DFT results

Compound, Symmetry, Case, experimental value, Method, Remark, Result
wurtzite zinc oxide, -, "(10-10) surface plane, 14.2 Å thick film", "bulk ZnO (adamantine, P63mc): band gap = 3.3 eV (300 K)", PBE0@PBE, -, calculated band gap 3.14 eV
Mo2 S1 Se3, P3m1, "Se-site Sb (site 2 of 3), 1 out of 12", -, PBE+D3(BJ), -, lattice parameter a 3.245 Å; unit-cell edge length c 12.63 Å; average bond length at the dopant site (3 nearest neighbors) 2.763 Å; ΔV/V (per-atom volumes) 0.603 %
C16 Zr2Ni, I4/mcm, "(101) surface plane, 4.1 Å thick film", -, EAM (force field), -, γ_surf 1.96 J m-2
Bi1 Sb1 Se1 Te2, P-1, -, -, GGA-PBE, -, lattice parameter a 4.316 Å; lattice constant b 7.472 Å; unit-cell edge length c 10.99 Å
Co1 Ga1, -, "thin film exposing the (110) face, around 12 angstroms thick, outermost gallium swapped out for titanium", -, GGA-PBE, -, electronic density of states near the Fermi level (within about 0.2 eV) 0.844 states/eV per atom
ZrSnS2Se2, P2/m, "sheet, 2 layers", -, r²SCAN+rVV10, -, CBM depth below vacuum 6.38 eV
Hf1 O8 Zr3, Pmm2, "Zr-site Ti (site 2 of 2), 1 out of 6", -, GGA-PBEsol, -, lattice parameter a 3.554 Å; lattice constant b 7.133 Å; unit-cell edge length c 5.174 Å; average bond length at the dopant site (4 nearest neighbors) 1.881 Å; ΔV/V (per-atom volumes) -0.514 %
Bi2 S2 Se1, Pnma, -, -, GGA-PBE, -, mean atomic volume 27.4 Å³ per atom
Ru, Fm-3m, "(111) surface, 6.5 Å film", "Ru (hcp, P63/mmc): work function = 4.52 eV (photoelectric)", GGA-PBEsol, -, electron work function 5.17 eV
B6 Mg2 Mn1, C2/m, "neutral vacancy on the Mg sublattice, periodic cell with 27 atoms", -, GGA-PBEsol, doubtful, net spin magnetization integrated over the cell 6.632 μB
Zn3Cd2S4Se, Cm, -, -, GGA-PBE, -, electron effective mass 0.13 m0
In1 Li2 O4 Sc1, I-4m2, -, -, GGA-PBEsol, -, "calculated direct gap Eg,dir 3.365 eV"
Ni7Ag, Fm-3m, "Co substituting for Ni (next to 2 Ag and 10 Ni), 3.57% Co", -, GGA-PBEsol, doubtful, net spin magnetization integrated over the cell 16.23 μB
hafnium nitride, P6_3/mmc, "neutral vacancy on the Hf sublattice, periodic cell with 36 atoms", -, rev-vdW-DF2, -, electronic density of states near the Fermi level (within about 0.4 eV) 0.234 states/eV per atom
lead, Fm-3m, -, -, GGA-PBE, doubtful, electronic density of states near the Fermi level (within about 0.4 eV) 0.586 states/eV per atom
InGaAlP3, C2, -, -, GGA-PBEsol, -, lattice parameter a 5.584 Å; lattice constant b 16.75 Å; unit-cell edge length c 5.607 Å
epsilon-InSe, P-6m2, "sheet, 2 layers", "InSe (layered, R3m): electron affinity = 4.45 eV (few layers)", HSE06@PBE, -, CBM depth below vacuum 4.33 eV
Ge1 N4 Si2, P2_1/m, "(010) surface plane, 7.4 Å thick film", -, revPBE+D3, doubtful: it includes the strain energy of another functional's geometry, γ_surf 2.70 J m-2
Nb, Im-3m, "(111) surface, 7.5 Å film", "Nb (Im-3m): mean surface energy = 2.1 J/m² (high temperature, near melting point)", rev-vdW-DF2, doubtful: it includes the strain energy of another functional's geometry, γ_surf 2.67 J m-2
Y2ScInN4, P2/m, "Hf substituting for Y (site 1 of 2), 1 in 8", -, MACE-MPA-0 (machine-learned potential), -, substitution energy -0.24 eV
HfSiO4, F-43m, "(110) surface, 11.7 Å film", -, RPBE, doubtful: it includes the strain energy of another functional's geometry, γ_surf 1.45 J m-2
Nb1 S4 Sb1, P-6m2, "Nb-site W, x_W = 14.3%", -, vdW-DF, -, electronic density of states near the Fermi level (within about 0.4 eV) 0.507 states/eV per atom
rock-salt SnSe, Fm-3m, "(001) surface, 9.1 Å film", -, r2SCAN meta-GGA, doubtful: it includes the strain energy of another functional's geometry, γ_surf 0.26 J m-2
Ga1 In1 Te2, P6_3mc, "2D sheet, number of layers: 2", -, PBE+D3(BJ), -, energy of cleavage 0.31 J m-2